DFT results

[DFT (PBEsol)] WMoC (space group P2₁2₁2, #18), (001) surface plane, 12.0 Å thick film: E_surf = 3.62 J/m²
[r2SCAN meta-GGA] silicon-I, (111) surface plane, H-terminated 12.5 Å slab: ionisation energy = 4.93 eV
[PET-OMAD-S (machine-learned potential)] β-platinum(II) iodide (space group P2₁/c, #14): atomic volume = 31.5 A^3/atom
[MACE-MPA-0 (machine-learned potential)] In2CO (space group R3m): atomic volume = 16.9 A^3/atom
[rev-vdW-DF2] rhombohedral boron nitride, two-dimensional structure, number of layers: 4: computed lowest direct band-gap energy E_dir = 4.245 eV [observed: BN (hexagonal (h-BN), P63/mmc): smallest direct gap 6.4 eV (film, 300 K, photocurrent spectroscopy)]
[PET-OMat-S (machine-learned potential)] CoNiCu (space group I4mm, #107): bulk modulus K = 175 GPa
[HSE06 hybrid DFT] SrF₂ (strontium fluoride) (space group I4/mmm, #139), -2.25% biaxial strain in the (001) plane: computed largest gap near EF = 9.163 eV, computed energy of the lowest unoccupied state relative to the highest occupied state = 9.163 eV
[PET-OMAD-S (machine-learned potential)] BiSb₃Se₂Te₄ (space group Cm, #8): atomic volume = 30.5 A^3/atom
[DFT-LDA] Pd3P (space group Pnma), (010) surface, 11.1 Å film: work function φ = 4.59 eV
[DFT-LDA] BiSb (bismuth antimonide) (space group R3m, #160), (112̄0) surface plane, 11.0 Å thick film (remark: doubtful: the gap is so narrow that the bands may be crossed or inverted): computed lowest direct band-gap energy E_dir = 0.209 eV
[MACE-MPA-0 (machine-learned potential)] Ni2GaBi (space group Pmn21): formation energy per atom = -0.13 eV atom⁻¹
[PBE+D4] Li₃PSe₃S (space group Cm, #8): formation energy per atom = -0.79 eV atom⁻¹
[DFT (PBE)] TiSiO4 (space group C2/m), (100) surface, 4.4 Å film: electron affinity χ = 4.40 eV
[DFT (PBEsol)] Ba₂ZrTiO₆ (space group Fm3̄m, #225), Pb replacing Ba (Pb_Ba), 1/8 substitution: a = 8.135 Å, mean dopant–neighbour distance over the 12 closest atoms = 2.873 Å, relative variation of the volume per atom = -0.403 %
[DFT-LDA] 3R graphite (carbon), two-dimensional structure, 1L nanosheet: cleaving energy = 0.17 J/m²
[DFT-LDA] NaSnP (space group P6₃mc, #186), (112̄0) surface plane, 3.8 Å thick film: ionisation energy = 4.00 eV
[SevenNet-0 (machine-learned potential)] VNbO₄ (space group P2₁/c, #14), (010) surface plane, 7.1 Å thick film: E_surf = 0.86 J/m²
[DFT (PBE)] SiSn (space group F-43m): largest normal-mode wavenumber at the simulation cell's Brillouin-zone center = 334.2 1/cm
[DFT (PBE)] FeNiB₂ (space group Pmn2₁, #31): a = 3.073 Å, b-axis lattice constant = 5.201 Å, lattice parameter c = 3.963 Å, crystallographic density Dx = 7.140 g/cc, mean NN distance = 1.967 Å, shortest nearest-neighbor distance = 1.845 Å
[DFT-LDA] InGaP₂ (space group P3m1, #156), neutral Ga vacancy (V_Ga), 36-atom supercell (remark: doubtful): total magnetic moment per cell = 0.003 μB, largest local spin magnetic moment μ_spin = 0.001 μB
[HSE06@PBE] HfZrO₄ (HZO) (space group P2₁/m, #11): computed largest gap near EF = 6.251 eV, computed energy of the lowest unoccupied state relative to the highest occupied state = 6.251 eV
[SevenNet-0 (machine-learned potential)] Rh₃Co₂Al₅ (space group C2/m, #12): Hill shear modulus = 42.52 GPa, E_Hill = 118.1 GPa, Poisson's ratio νH in the Hill approximation = 0.389, polycrystalline longitudinal sound velocity = 5.699 km s⁻¹, polycrystalline shear wave velocity = 2.427 km s⁻¹, θD from elastic constants = 348.1 K
[PET-OMat-S (machine-learned potential)] ZrSnS2Te2 (space group P3m1), neutral Sn-on-Te antisite (next to 3 Sn), 24-atom cell, from the pure elements (remark: doubtful: it includes the strain energy of another functional's geometry): ΔEf = 0.00 eV
[PBE+rVV10L] Mn₃FeRu₂As₃ (space group Amm2, #38): magnetic moment = 1.36 Bohr magnetons per atom
[DFT (PBEsol)] InAl₃O₆ (space group R3, #146), Ge replacing Al (Ge_Al) (site 1 of 3), 1/12 substitution: a = 4.995 Å, lattice parameter c = 13.36 Å, mean dopant–neighbour distance over the 6 closest atoms = 1.929 Å, relative variation of the volume per atom = 1.624 %
[DFT (PBEsol)] β-germanium nitride (space group P6₃/m, #176), (0001) surface plane, 4.6 Å thick film: mean NN distance = 1.786 Å, distance between the top and bottom atomic planes of the slab = 3.840 Å, shortest nearest-neighbor distance = 1.729 Å
[HSE06@PBE] stishovite (SiO2) (space group P42/mnm): computed largest gap near EF = 7.845 eV, computed energy of the lowest unoccupied state relative to the highest occupied state = 7.845 eV [observed: optical gap 8.75 eV (single crystal, 290 K, optical absorption threshold)]
[DFT-LDA] sinoite (disilicon dinitride oxide), (110) surface plane, 14.0 Å thick film: electron affinity χ = 3.26 eV
[r2SCAN+rVV10] CoNiAl2 (space group P21), (100) surface, 13.7 Å film: computed E_gap = 0.00 eV
[DFT (PBE)] HfVS₄ (space group P2/c, #13), two-dimensional structure, number of layers: 2: magnetic moment = 0.17 Bohr magnetons per atom
[DFT (PBEsol)] VFeBi (space group F4̄3m, #216): Hill shear modulus = 28.91 GPa, E_Hill = 81.70 GPa, elastic constant C11 = 266.3 GPa, elastic constant C12 = 101.3 GPa, elastic constant C44 = 11.70 GPa, Poisson's ratio νH in the Hill approximation = 0.413
[DFT (PBE)] InGaBi₂ (space group R3̄m, #166), Zn replacing In (Zn_In), 1/7 substitution: electronic density of states near the Fermi level (within about 0.4 eV) = 0.581 states/eV per atom